DFT results

[PW91] Nb-Ru-Al compound NbRu2Al (P4/mmm), (110) slab, 6.6 Å thick layer: work function = 4.68 eV
[DFT (PBEsol)] Li2RhGa (F-43m), (110) surface, 4.2 Å film: density of states within about 0.2 eV of the Fermi energy = 0.459 states/eV per atom
[HSEsol] TaAsP(110) surface (C2/m), 12.3 Å thick layer: work function = 5.14 eV
[DFT (PBE)] MgGeBr6, tin on the germanium site (Sn_Ge) in a sheet, 1 out of 4: ionization energy = 7.18 eV
[MS2] Ag-Ni-Sn compound Ag2NiSn (P4/nmm), (100) slab, 8.4 Å thick layer: work function = 4.46 eV
[PBE+D3(BJ)] SnSSe (P-3m1), freestanding sheet, number of layers: 4: electron affinity (EA) = 5.07 eV
[DFT (PBE)] B20 CoSi (P213), neutral B interstitial, 32-atom cell (remark: doubtful): net spin magnetic moment per cell = 0.397 μ_B, maximum atom-resolved spin moment = 0.054 μ_B
[RPBE] rutile vanadium dioxide(001) surface (P4_2/mnm), 4.3 Å thick layer: calculated band gap E_g = 0.00 eV; vs lab value: bulk VO2 (P21/c): band gap = 0.6 eV
[DFT (PBEsol)] hexagonal-diamond germanium(10-10) surface, 10.4 Å film with H-terminated surfaces: electron affinity (EA) = 3.62 eV
[CHGNet 0.3.0 (machine-learned potential)] ZrO2 (P42/nmc): average volume per atom = 11.7 A^3/atom; vs lab value: volume = 11.16 Å³/atom (diffraction)
[r2SCAN meta-GGA] beta-germanium(IV) nitride(0001) surface (P6_3/m), 7.7 Å thick layer: electron affinity (EA) = 5.11 eV
[DFT (PBEsol)] In3NP2 (P3m1): calculated band gap E_g = 0.00 eV